DFT results

linear response in r²SCAN run on CdSn3P8 [R-3] finished: r2SCAN electron-phonon coupling strength = 0.32
linear response in r²SCAN run on Rh2Lu Laves phase finished: r2SCAN electron-phonon coupling strength = 0.33
linear response in r²SCAN run on hexagonal Pb2OsZr6 [P-62m] finished: r2SCAN electron-phonon coupling strength = 1.17
linear response in r²SCAN run on hexagonal CdMgLa [P-6m2] finished: r2SCAN electron-phonon coupling strength = 0.86
linear response in r²SCAN run on NaCl-type SnAs finished: r2SCAN electron-phonon coupling strength = 0.55 [experimental value: electron–phonon coupling constant = 0.7 (NaCl-type (rock salt), by McMillan's formula, heat capacity with McMillan formula)]
linear response in r²SCAN run on CuIn2 [Fm-3m] finished: r2SCAN electron-phonon coupling strength = 0.32
linear response in r²SCAN run on cubic PbCdPt [F-43m] finished: r2SCAN electron-phonon coupling strength = 0.36
linear response in r²SCAN run on CaPdSi3 [I4mm] finished: r2SCAN electron-phonon coupling strength = 0.63
linear response in r²SCAN run on RhCuBe2 [Fm-3m] finished: r2SCAN electron-phonon coupling strength = 0.33
linear response in r²SCAN run on cubic IrRhTiMg [F-43m] finished: r2SCAN electron-phonon coupling strength = 0.03
linear response in r²SCAN run on hexagonal ZnRe [P-6m2] finished: r2SCAN electron-phonon coupling strength = 0.77
linear response in r²SCAN run on trigonal Ca2H2Br [P-3m1] finished: r2SCAN electron-phonon coupling strength = 0.36
linear response in r²SCAN run on SrAl4 [I4/mmm] finished: r2SCAN electron-phonon coupling strength = 0.35
linear response in r²SCAN run on orthorhombic Pt3Ba4Si [Amm2] finished: r2SCAN electron-phonon coupling strength = 0.57
linear response in r²SCAN run on trigonal Th4Si3Te2 [P-3m1] finished: r2SCAN electron-phonon coupling strength = 0.27
linear response in r²SCAN run on orthorhombic LaSiH [Cmcm] finished: r2SCAN electron-phonon coupling strength = 0.24